First-principles data

At the DFT-PBEsol level, MoTa3 (Pmma) shows an E_form of -0.10 eV per atom.
At the GAM level, ordered Hf0.5Zr0.5N (P63/mmc) (remark: doubtful: it includes the strain energy of another functional's geometry) shows an E_form of -1.10 eV per atom.
At the hybrid DFT (HSE06) level, Heusler Au2InY (remark: doubtful: it includes the strain energy of another functional's geometry) shows an E_form of -0.77 eV per atom.
According to PET-OMAD-S (machine-learned potential), Ag2GeHgSe2Te2 (Fmm2) has an E_form of -0.10 eV per atom.
According to r2SCAN+SOC, RhPt2Sn4 (R-3m) (remark: doubtful: it includes the strain energy of another functional's geometry) has an E_form of -0.47 eV per atom.
At the DFT (r2SCAN) level, GaLuNiSc (I4/mmm) shows an E_form of -0.55 eV per atom.
At the r2SCAN+rVV10 level, Hg2S4SnZn (P-42m) (remark: doubtful: it includes the strain energy of another functional's geometry) shows an E_form of -0.36 eV per atom.
According to r2SCAN+D3(BJ), an atomically thin sheet of Hf2SSe5Ta (Cm) (1 layer thick) has an E_form of -1.28 eV per atom.
At the MACE-MPA-0 (machine-learned potential) level, Cu4Ni4Pt (I4/mmm) shows an E_form of -0.01 eV per atom.
According to MACE-MPA-0+D3(BJ) (machine-learned potential), GeO3Sn (Cmcm) has an E_form of -1.59 eV per atom.
According to r2SCAN+D4, As7BrCuPS7 (P21/c) has an E_form of -0.27 eV per atom.
According to rev-vdW-DF2, CaO5Se2 (C2/c) (remark: doubtful: it includes the strain energy of another functional's geometry) has an E_form of -1.58 eV per atom.
According to DFT-PBEsol, Cu2HfS2Se (P21/m) has an E_form of -0.84 eV per atom.
At the DFT-PBEsol level, BaIrOPtS5 (P1) shows an E_form of -0.68 eV per atom.
At the DFT-PBEsol level, ordered MgIn0.75Ga0.25 (P4/mmm) shows an E_form of -0.13 eV per atom.
At the BLYP level, HfLiScSe4 (Imma) shows an E_form of -1.66 eV per atom.
At the vdW-DF3-opt1 level, S4Te2Ti3 (C2/m) shows an E_form of -1.23 eV per atom.
At the PET-MAD-S 1.6 (machine-learned potential) level, CdSe (P42/mnm) shows an E_form of -0.72 eV per atom. In experiments on CdSe (P63mc), the formation enthalpy is -144.8 kJ/mol.
According to DFT-PBEsol, AlGa6La8Tl (Fmm2) has an E_form of -0.52 eV per atom.
At the hybrid DFT (HSE06) level, Ba3MoO9W (R3c) shows an E_form of -2.68 eV per atom.
According to DFT (r2SCAN), AgZnPO4 (I-4) has an E_form of -1.79 eV per atom.
At the DFT-PBEsol level, N3OY8 (C222) shows an E_form of -1.41 eV per atom.
At the DFT-PBEsol level, ordered Sn0.2Ge0.8 (I41/a) shows an E_form of 0.02 eV per atom.
At the DFT (r2SCAN) level, Br6Cs2I3Rb (C2/m) shows an E_form of -1.25 eV per atom.
According to DFT (r2SCAN), Ga2In2STe5 (Cm) has an E_form of -0.45 eV per atom.
According to rMS-RPBEl, HfSe4Te4Zr3 (Cm) (remark: doubtful: it includes the strain energy of another functional's geometry) has an E_form of -1.09 eV per atom.
According to r2SCAN+rVV10, Pd4CuIn (C2/m) has an E_form of -0.33 eV per atom.
At the N12 level, Ca2GeN4Si3Sr2 (Pm) shows an E_form of -0.60 eV per atom.
According to DFT (r2SCAN), Cr8Ru (I4/mmm) has an E_form of 0.27 eV per atom.
At the DFT (LDA) level, GaTi2 (Cmcm) (remark: doubtful: it includes the strain energy of another functional's geometry) shows an E_form of -0.40 eV per atom. In the lab, GaTi2 (P63/mmc) shows a formation enthalpy of -117 kJ/mol (powder, 298 K, direct synthesis calorimetry).
According to SCAN+rVV10, Ga5PAs3Sb (Imm2) (remark: doubtful: it includes the strain energy of another functional's geometry) has an E_form of -0.30 eV per atom.
At the DFT (r2SCAN) level, K2CoF6 (Fm-3m) shows an E_form of -2.49 eV per atom.